C$_{10}$H$_6$N$_4$O$_4$ (No. 69), pressurized to 1.5 GPa by HSE06+D3(BJ) → calculated bandgap 2.97 eV
Cs3RbOI2 (Immm), +1% biaxial strain in the (001) plane by HLE16 → calculated bandgap 2.46 eV
Al$_3$GaInSb$_5$ (No. 160), R3m ordering, 21% unlike pairs by DFT-HSE06 → calculated bandgap 0.84 eV
Ca3V2O8 (C2/m) by DFT-HSE06 → calculated bandgap 5.07 eV [experiment: Ca3V2O8 (R3c): band gap 3.55 eV (powder, UV-vis diffuse reflectance)]
Au$_9$CuAg$_2$ (No. 12) by WC → calculated bandgap 0.00 eV
InGa6As5P2 (Imm2) by HLE17 → calculated bandgap 0.65 eV
Ge$_3$SSe$_3$Te$_2$ (No. 156), -3.6% biaxial strain in (0001), no Poisson relaxation by mBEEF → calculated bandgap 0.00 eV
NiPd$_4$Co$_3$ (No. 25), [010] axis strained uniaxially by +0.5% by DFT-PBEsol → calculated bandgap 0.00 eV
AgZn$_2$Au (No. 123) by DFT-HSE06 → calculated bandgap 0.00 eV
Ga$_2$Al$_4$Au$_3$La$_3$ (No. 8), applied [001]–[010] shear of +1.8% by DFT-PBEsol → calculated bandgap 0.00 eV
Sn$_2$HfSSe$_5$ (No. 156), [1-100] axis strained uniaxially by +1.5% by rev-vdW-DF2 → calculated bandgap 0.42 eV
In$_3$Ti$_2$Hf$_3$ (No. 71), applied [001]–[100] shear of +3.6% by DFT-r2SCAN → calculated bandgap 0.00 eV
NiVBaP$_2$ (No. 119), -1% isotropic strain within the (001) plane by PBEsol+DMFT → calculated bandgap 0.00 eV
V$_2$SnHf$_2$S$_{10}$ (No. 164), constrained to the Hf$_2$SnV$_2$Se$_{10}$ lattice by HSEsol → calculated bandgap 0.00 eV
Zr$_2$N (No. 141) by HISS → calculated bandgap 0.00 eV
OCl$_2$ (No. 141), pressurized to 0.5 GPa by HSE06+D3 → calculated bandgap 3.10 eV